First-principles data

yttrium indium nitride (YInN2) [#166] was studied in LAK, where its harmonic mean of the directional hole effective masses equals 0.474 m₀. Within r²SCAN, sodium lithium niobium oxide (NaLiNb2O6) [#146] is found to have a harmonic mean of the directional hole effective masses of 2.479 m₀. Al2 As1 P1 [#160] was studied in WC, where its harmonic mean of the directional hole effective masses equals 0.270 m₀. 2H-WSe2 [P63/mmc] was studied in rVV10, where its harmonic mean of the directional hole effective masses equals 0.888 m₀, its Hill shear modulus equals 33.85 GPa, its Hill Young's modulus E_H equals 83.30 GPa, its C11 equals 176.1 GPa and its C12 equals 37.75 GPa. In the lab, WSe2 (P63/mmc) shows a Young's modulus of 258.6 GPa (monolayer). In the lab, WSe2 (monolayer, P63/mmc) shows a hole mass of 0.45 m_e (monolayer, temperature dependence of Shubnikov-de Haas oscillation amplitude). Within GLLB-SC, lead hafnium titanium oxide (Pb2HfTiO6) [#160] is found to have a harmonic mean of the directional hole effective masses of 0.728 m₀. Within r²SCAN, N8 Pb1 Si5 [#166] (remark: doubtful) is found to have a harmonic mean of the directional hole effective masses of 0.975 m₀. Within GLLB-SC, GeSi2O6 [C2] (remark: doubtful) is found to have a harmonic mean of the directional hole effective masses of 4.076 m₀. Within r²SCAN, SnSi4Ge5 [I-4] (+0.5% uniaxial strain along [001]) is found to have a harmonic mean of the directional hole effective masses of 0.138 m₀, an energy difference ΔE with respect to the unstrained lattice of 0.164 meV per atom and a stress along the uniaxial loading direction (positive for tension) of 0.549 GPa. Within GGA-PBE, β-GaAlO3 [C2/m] (-1.2% biaxial strain in the (010) plane) (remark: doubtful) is found to have a harmonic mean of the directional hole effective masses of 4.180 m₀. cesium sodium bismuth iodide (Cs2NaBiI6) [#225] was studied in r²SCAN (remark: doubtful), where its harmonic mean of the directional hole effective masses equals 1.011 m₀. Within PBE+D3(BJ), nickel oxide (NiO2) [#166] (+2.4% biaxial (0001) strain at constant perpendicular cell length) is found to have a harmonic mean of the directional hole effective masses of 3.863 m₀, an energy difference ΔE with respect to the unstrained lattice of 13.04 meV per atom and an average in-plane stress (tensile positive) of 8.010 GPa. Within GGA-PBEsol, beryllium zinc cadmium selenide (Be2ZnCd3Se6) [#1] is found to have a harmonic mean of the directional hole effective masses of 0.271 m₀. magnesium zinc oxide (Mg6ZnO7) [#12] was studied in GGA-PBE, where its harmonic mean of the directional hole effective masses equals 1.348 m₀. In2Ga2SSe3 [P3m1] was studied in LDA, where its harmonic mean of the directional hole effective masses equals 0.138 m₀. Within WC, zirconium hafnium oxide (Zr3HfO8) [#25] (remark: doubtful) is found to have a harmonic mean of the directional hole effective masses of 1.711 m₀. Within GGA-PBEsol, magnesium zinc oxide (MgZnO2) [#156] (-3.6% biaxial (0001) strain at constant perpendicular cell length) is found to have a harmonic mean of the directional hole effective masses of 0.839 m₀, an energy difference ΔE with respect to the unstrained lattice of 33.26 meV per atom and an average in-plane stress (tensile positive) of -12.97 GPa. A sheet of Bi1 Sb1 Te3 was studied in GLLB-SC, where its harmonic mean of the directional hole effective masses equals 0.729 m₀. Within PBE+D3(BJ), Mo4 S1 Se1 Te6 [#6] (uniaxially strained by +1% along [010]) is found to have a harmonic mean of the directional hole effective masses of 1.233 m₀, an energy difference ΔE with respect to the unstrained lattice of 0.915 meV per atom and a stress along the uniaxial loading direction (positive for tension) of 1.354 GPa. lead zirconium titanium oxide (Pb2ZrTiO6) [#160] (+1.6% biaxial (0001) strain at constant perpendicular cell length) was studied in GGA-PBEsol, where its harmonic mean of the directional hole effective masses equals 0.668 m₀, its energy difference ΔE with respect to the unstrained lattice equals 6.516 meV per atom and its average in-plane stress (tensile positive) equals 5.148 GPa. rubidium lithium tantalum oxide (RbLiTa2O6) [#25] was studied in GGA-PBE (remark: doubtful), where its harmonic mean of the directional hole effective masses equals 1.741 m₀. Within r²SCAN, Ge5Si [Imm2] is found to have a harmonic mean of the directional hole effective masses of 0.095 m₀. Within GLLB-SC, Mo2 S7 Se1 W2 [#6] is found to have a harmonic mean of the directional hole effective masses of 0.752 m₀. Within GGA-PBEsol, tungsten molybdenum oxide (W2MoO9) [#65] (remark: doubtful: the gap is so narrow that the bands may be inverted) is found to have a harmonic mean of the directional hole effective masses of 1.867 m₀. Within GLLB-SC, strontium zirconium titanium oxide (Sr2ZrTiO6) [#124] (remark: doubtful) is found to have a harmonic mean of the directional hole effective masses of 2.421 m₀.